Computed values

Q: What does DFT (r2SCAN) give for MgAu(CN)3 (C2/m)?
A: The net magnetization is 0.00 μ_B/atom.

Experiment gives Ba2FeWO6 (I4/m) an ordered moment of 3.49 μB (for Fe, 10 K, neutron powder diffraction).
Task: estimate the r2SCAN+U result for tetragonal Ba₂FeWO₆ (I4/mmm).
Answer: maximum atomic magnetic moment μ_max 3.31 μ_B, magnetization 0.00 T and energy of the lowest non-ferromagnetic order relative to the ferromagnetic state -45.9 meV per magnetic atom

Task: estimate the DFT (r2SCAN) result for Pr2ZnO4 (C2/m) (remark: 4f levels left out).
Answer: calculated smallest direct gap 3.05 eV

Task: estimate the r2SCAN+rVV10 result for triclinic Rb₃CuCl₅ (P-1) (remark: the magnetic order is undecided).
Answer: net magnetization 0.11 μ_B/atom

Q: What does DFT (r2SCAN) give for trigonal NaCu₃S₃ (P-31m)?
A: The atomic volume is 18.0 Å³/atom.

Task: estimate the DFT (r2SCAN) result for orthorhombic CoBeB (Ima2).
Answer: enthalpy of formation -0.24 eV/atom

Q: What does r2SCAN+U+rVV10 give for Rb2VBr6 (I4/mmm) (remark: the magnetic order is undecided)?
A: The maximum atomic magnetic moment μ_max is 1.08 μ_B, the magnetization is 0.04 T and the energy of the lowest non-ferromagnetic order relative to the ferromagnetic state is 0.0 meV per magnetic atom.

Q: What does DFT (r2SCAN) give for tetragonal Na₅Fe₄O₈ (P-4)?
A: The maximum atomic magnetic moment μ_max is 3.59 μ_B, the magnetization is 0.05 T, the unsigned degree of spin polarisation at E_F is 100 % and the energy of the lowest non-ferromagnetic order relative to the ferromagnetic state is -232 meV per magnetic atom.

Task: estimate the RPBE result for monoclinic Rb₂SrHfO₄ (P2/c) (compare: mixture).
Answer: GGA-RPBE atomic volume 18.33 Å³/atom and RPBE formation energy -2.312 eV/atom

Task: estimate the r2SCAN+U result for Fe2VO5 (P4122).
Answer: calculated smallest direct gap 0.95 eV

Measurements on NbI5 (phase not stated) find a band gap of 1.0 eV.
Q: What does hybrid DFT (HSE06) give for triclinic NbI₅ (P-1)?
A: The calculated energy band gap is 1.39 eV.

As measured, TlInSe2 (I4/mcm) has a volume of 27.77 Å³/atom (diffraction).
Q: What does optB86b-vdW give for orthorhombic TlInSe₂ (Cmc2₁)?
A: The atomic volume is 31.3 Å³/atom.